[r²SCAN+D3(BJ)] trigonal Ta3NbS8 in P-3m1: V/N = 19.4 Å^3/atom
[PBEsol] monoclinic zinc metasilicate (ZnSiO3) in C2/m: V/N = 12.0 Å^3/atom; vs observed: ZnSiO3 (C2/c): volume = 11.05 Å³/atom (diffraction)
[PBE] tetragonal ScLaPd2Sb4 in P4mm: V/N = 23.9 Å^3/atom
[optB88-vdW] epsilon-HfH2 in I4/mmm: V/N = 8.5 Å^3/atom; vs observed: volume = 8.77 Å³/atom (diffraction)
[MACE-MPA-0 (machine-learned potential)] trigonal Cu6Te2SSe3 in P3m1: V/N = 21.3 Å^3/atom
[SevenNet-0 (machine-learned potential)] monoclinic CoCu2Au3In6 in P2/m: V/N = 21.1 Å^3/atom
[PET-OMAD-S (machine-learned potential)] tetragonal zirconium silicon sulfide (ZrSiS) in P4/nmm: V/N = 16.6 Å^3/atom; vs observed: volume = 16.86 Å³/atom (diffraction)
[PBE+D3(BJ)] tetragonal CsPbICl2 in P4/mmm: V/N = 40.7 Å^3/atom
[GFN1-xTB (tight binding)] orthorhombic GeC7 in Amm2: V/N = 7.2 Å^3/atom
[r2SCAN] wurtzite indium(III) arsenide: V/N = 28.5 Å^3/atom; vs observed: InAs (F-43m): volume = 27.79 Å³/atom (diffraction)
[MACE-MPA-0 (machine-learned potential)] orthorhombic Pd5PtGe3 in Amm2: V/N = 15.6 Å^3/atom
[optB88-vdW] monoclinic zinc tungsten oxide (ZnWO4) in P2/c: V/N = 11.2 Å^3/atom; vs observed: volume = 11.07 Å³/atom (293 K, diffraction)
[PBEsol] monoclinic SnGeSb2Te5 in Cm: V/N = 31.1 Å^3/atom
[r²SCAN+rVV10] monoclinic SnGeBr2I2 in P2/m: V/N = 34.7 Å^3/atom
[GFN1-xTB (tight binding)] Mo4S5Se3 in Pm (remark: doubtful: it relaxed to a cell whose proportions differ from the given one's by over 8%): V/N = 18.8 Å^3/atom
[PET-OMat-S+D3(BJ) (machine-learned potential)] triclinic In2Sb2STe5 in P1: V/N = 29.6 Å^3/atom